crystal & symmetry & system & method & remark & result & experimental value \\
\hline
NaVP2S7 & C2 & - & PET-OMat-S (machine-learned potential) & - & V/N 26.4 Å³ per atom & - \\
Ta2O5 & Pmmn & -1% biaxial strain in the (010) plane & PBE & - & a-axis lattice constant 3.831 Å; unit-cell edge length b 13.23 Å; length of lattice vector c 3.866 Å; calculated density 7.489 g cm⁻³; nearest-neighbor distance averaged over all atoms 1.942 Å; shortest bond length from Ta to its first coordination sphere 1.916 Å & unstrained Ta2O5 (rhombic): density = 8.2 g/cm³ \\
trigonal GeSSe & #156 & - & r2SCAN+D3(BJ) & - & electron band mass 0.36 m₀ & - \\
In2PAs & P3m1 & - & PET-OMAD-S (machine-learned potential) & - & elastic stiffness c44 23.66 GPa; Poisson's ratio (Hill) 0.300; Vickers hardness predicted by an empirical model 4.093 GPa; polycrystalline longitudinal sound velocity 4.274 km s⁻¹; transverse elastic wave velocity in the polycrystal 2.284 km s⁻¹; Debye temperature from elastic wave velocities 253.8 K & - \\
ScAl3N4 & Pm-3m & at 12 GPa & r2SCAN & without LO-TO splitting & ω_max(Γ) 770 cm⁻¹ & - \\
tetragonal FePt3 & #123 & P = 4.5 GPa & r2SCAN & - & magnetization M 0.00 Bohr magnetons per atom & FePt3 (disordered, Fm-3m) at ambient pressure: saturation moment per atom = 1 μB (disordered by plastic deformation, 24.9 at.% Fe) \\
orthorhombic MnCoB2 & #31 & +0.8% axial strain in the [100] direction & MACE-MPA-0 (machine-learned potential) & - & strain energy 0.386 meV atom⁻¹; stress along the uniaxial loading direction (positive for tension) 2.002 GPa & - \\
Tl & P63/mmc & - & PBEsol & - & average DOS within approximately ±0.2 eV of the Fermi level 0.424 states/eV per atom; average Fermi velocity 11.36 10⁵ m/s; shear modulus (VRH average) 6.11 GPa; modulus of elasticity (Hill average) 17.33 GPa; elastic stiffness c11 38.39 GPa; elastic stiffness c12 33.56 GPa & shear modulus = 2.8 GPa (hexagonal), Young's modulus = 7.9 GPa (hcp, 298 K), C11 = 40.8 GPa (hexagonal, single crystal, 298 K, adiabatic), C12 = 36.6 GPa (hexagonal, single crystal, 298 K) \\
trigonal Mg2CdZnO4 & #156 & P3m1 chemical order, 40% hetero-pairs & PBE & - & V/N 13.4 Å³ per atom & - \\
monoclinic TiVO4 & #14 & -0.5% isotropic strain within the (001) plane & TPSS & - & average DOS within approximately ±0.4 eV of the Fermi level 0.345 states/eV per atom; spin polarization near the Fermi level 97.07 %; maximum local spin moment 0.959 μB & - \\
cubic TiAgAl2 & #225 & - & PET-OMat-S (machine-learned potential) & - & formation energy per atom -0.09 eV/atom & - \\
tetragonal SrCaTi2O6 & #121 & -2.4% isotropic strain within the (001) plane & r2SCAN & - & reciprocal of the direction-averaged inverse hole effective mass 1.065 m₀; strain energy 14.10 meV atom⁻¹; avg. in-plane stress (+ = tension) -8.396 GPa & - \\
rhombohedral SnGeSeTe & #160 & +2% axial strain in the [0001] direction & PBEsol & - & calculated bandgap 0.36 eV & - \\
Ge2SSe & R-3m & - & PBEsol & - & V/N 20.2 Å³ per atom & - \\
YGa4N5 & R-3m & - & PET-OMat-S (machine-learned potential) & without LO-TO splitting & ω_max(Γ) 626 cm⁻¹ & - \\
HfZr3O8 & C2/m & -4.5% uniaxial strain along [010] & PBEsol & - & calculated bandgap 3.43 eV & - \\
wurtzite ZnO & - & -2% axial strain in the [1-100] direction & Tersoff (force field) & - & wavenumber of the lowest-lying optical phonon at the Brillouin zone centre (negative if imaginary) 148.4 cm⁻¹ & - \\
GeY2S4 & I-4m2 & +2.25% uniaxial strain along [001] & PBE & - & strain energy 3.868 meV atom⁻¹; stress along the uniaxial loading direction (positive for tension) 2.302 GPa & - \\
monoclinic GaAlO3 & #8 & P = 6 GPa & PBEsol & doubtful & reciprocal of the direction-averaged inverse hole effective mass 3.211 m₀ & - \\
2H-PbI2 & P-3m1 & +3% biaxial strain in the (0001) plane, other dimensions held & GW (G0W0@PBE) & - & calculated bandgap 3.11 eV & unstrained PbI2 (hexagonal, P-3m1): band gap = 2.3 eV (300 K, direct) \\
triclinic Rb6FeGe2O8 & #2 & - & PBE+U & - & magnetization M 0.23 Bohr magnetons per atom & - \\
cubic double perovskite MgSr2TeO6 & Fm-3m & - & PET-OMAD-S (machine-learned potential) & - & V/N 12.7 Å³ per atom & - \\
monoclinic Cd3MgSn2O8 & #6 & +2% isotropic strain within the (100) plane & PBE0@PBE & - & calculated bandgap 3.04 eV & - \\
orthorhombic Ag2FBr & #38 & P = 12 GPa & AM05 & - & V/N 16.1 Å³ per atom & - \\
orthorhombic ZrAg5Sn2 & #25 & - & LAK & - & average DOS within approximately ±0.2 eV of the Fermi level 0.433 states/eV per atom & - \\
Ni2AsBr & P-6m2 & - & MACE-MPA-0 (machine-learned potential) & - & V/N 17.0 Å³ per atom & - \\
trigonal Li2ZrF6 & - & +1% isotropic strain within the (0001) plane & PBEsol & - & static εr 10.0 & - \\
trigonal LaYO3 & #156 & - & PBE & - & V/N 15.3 Å³ per atom & - \\
triclinic Zn4S2SeTe & #1 & P1 chemical order, 50% hetero-pairs & PBEsol & - & calculated bandgap 0.72 eV & - \\
SiC3 & P-4m2 & +3% biaxial strain in the (001) plane & PBEsol & - & a-axis lattice constant 2.866 Å; length of lattice vector c 4.044 Å; calculated density 3.205 g cm⁻³; nearest-neighbor distance averaged over all atoms 1.716 Å; shortest bond length from C to its first coordination sphere 1.673 Å; maximum first-shell C–neighbour separation r_max 1.843 Å & - \\
trigonal TiNb3Al2C2 & #164 & +2% isotropic strain within the (0001) plane & PBEsol & - & average DOS within approximately ±0.4 eV of the Fermi level 0.408 states/eV per atom & - \\
PdIn & Pm-3m & - & PBEsol & - & a-axis lattice constant 3.248 Å; calculated density 10.72 g cm⁻³; nearest-neighbor distance averaged over all atoms 2.813 Å; shortest bond length from Pd to its first coordination sphere 2.813 Å; maximum first-shell Pd–neighbour separation r_max 2.813 Å & a = 3.243 Å \\